Ti2TaNb5 (I4/mmm); r²SCAN; atomic volume: 17.8 Å3/atom
Cu5Mg6Ni (Immm, #71); r²SCAN; atomic volume: 14.9 Å3/atom
C5H9BrI5N5O (P-1); r2SCAN+rVV10; atomic volume: 16.7 Å3/atom [measured: volume 17.28 Å³/atom (293 K, diffraction)]
Mg3Hf2TaN6 (C2/m); r²SCAN; atomic volume: 10.9 Å3/atom
Y4Se3S (Pm-3m); r²SCAN; atomic volume: 23.2 Å3/atom
CaCu2Y (Amm2, #38); r²SCAN; atomic volume: 22.4 Å3/atom
Ga16Pd3Y4 (P4/mmm, #123); r²SCAN; atomic volume: 18.2 Å3/atom
KTl2LaCl6 (P21/c); r2SCAN+rVV10; atomic volume: 31.8 Å3/atom
Ge2SiSe6 (C2/c); r2SCAN+rVV10; atomic volume: 26.7 Å3/atom
Mg2Ni12P7 (P-6, #174); r²SCAN; atomic volume: 11.8 Å3/atom
CuIn4SnS8 (R3m); r²SCAN; atomic volume: 22.4 Å3/atom
KPuSe2 (R-3m, #166); r2SCAN+rVV10; atomic volume: 30.0 Å3/atom